Simulation summary

In experiments on bulk CdZnSe2 (alloy, F-43m), the band gap is 2.1 eV (experimental value quoted from Adachi's 2009 compilation). WC predicts that a (11-20)-oriented surface of rhombohedral CdZnSe2 [R3m] (4.1 Å film) has a theoretical energy band gap of 2.3 eV.
DFT (r2SCAN) gives a (001)-oriented surface of B20 FeSi (4.4 Å film) (remark: doubtful) a work function of 4.4 eV.
SevenNet-l3i5 (machine-learned potential) predicts that the neutral V_Ti defect (site 1 of 2) in orthorhombic NbTi3O8 [Cmmm] (24-atom cell, from the pure elements) has a formation enthalpy of 9.4 eV.
DFT-PBE gives a two-dimensional crystal of TiS2 an electron affinity of 6.0 eV.
DFT (LDA) predicts that the neutral In_Al defect in rhombohedral In3AlO6 [R3] (40-atom cell) has an avg. 1NN radial relaxation around the defect (+ outward, − inward) of 0.171 Å and a maximum host-atom displacement of 0.212 Å.
MACE-MPA-0 (machine-learned potential) gives monoclinic Pb2SiGeO8 [Pm] an atomic volume of 12 A^3/atom.
Measurements on LaIr2Si2 (I4/mmm) find a volume of 17.18 Å³/atom (diffraction). PET-OMat-S (machine-learned potential) predicts that CaBe2Ge2-type LaIr2Si2 has an atomic volume of 18 A^3/atom.
MACE-MPA-0 (machine-learned potential) predicts that rhombohedral InBP2 [R3m] (remark: without LO-TO splitting) has an ω_max(Γ) of 595 cm-1.